Calculated properties

Formula & Symmetry & System & Theory & Remark & Result & lab value \\
\hline
Ga3P2N & - & sheet & DFT (PBEsol) & - & electron affinity 3.70 eV & - \\
Ge3Si3N8 & Cc & +3% biaxial strain in the (010) plane & DFT (PBE) & - & calculated smallest direct gap 2.856 eV & - \\
4H-germanium & - & - & Tersoff (force field) & without LO-TO splitting & highest zone-center phonon frequency 330 cm-1 & Ge (diamond type, Fd-3m): highest zone-centre phonon = 301 cm⁻¹ (Raman scattering) \\
Cu2 Lu1 Tl1 & Fm$\bar{3}$m, No. 225 & - & r2SCAN meta-GGA & doubtful: it includes the strain energy of another functional's geometry & formation energy -0.18 eV/atom & - \\
α-moly disilicide & I4/mmm, No. 139 & - & DFT (PBE) & - & volume 13.6 Å³/atom & volume = 13.42 Å³/atom (diffraction) \\
S1 Te3 V2 & P$\bar{3}$m1, No. 164 & constrained to the Mo$_{2}$STe$_{3}$ lattice & rev-vdW-DF2 & - & net magnetic moment 0.24 μB/atom & - \\
VPbS2 & P63/mmc & -1% biaxial strain in the (11-20) plane & rev-vdW-DF2 & doubtful & density of states within about 0.2 eV of the Fermi level 0.368 states/eV per atom & - \\
As1 Ga3 O12 P2 & C2, No. 5 & (100) biaxial strain, ε = +0.8% & r2SCAN meta-GGA & - & static dielectric constant 5.7 & - \\
Ni1 Sn4 & Ccce, No. 68 & - & DFT (PBE) & doubtful & density of states within about 0.2 eV of the Fermi level 0.371 states/eV per atom & - \\
HfTiO4 & P-421m & - & r2SCANh & - & calculated smallest direct gap 3.780 eV & - \\
Al2 As4 In1 Sc1 & P3m1, No. 156 & (0001) biaxial strain, ε = +1.5% & PET-OMAD-S (machine-learned potential) & - & energy relative to the unstrained cell 3.518 meV/atom; mean in-plane stress, positive in tension 1.469 GPa & - \\
CrTe2 & - & sheet, +4% uniaxial strain in its plane, at right angles to a shortest lattice vector, other dimensions held & DFT (PBEsol) & - & density of states within about 0.2 eV of the Fermi level 0.650 states/eV per atom; spin polarisation near the Fermi level 71.22 %; largest spin moment on one atom 2.640 μB; uniaxial stress, positive in tension 1.673 N/m & - \\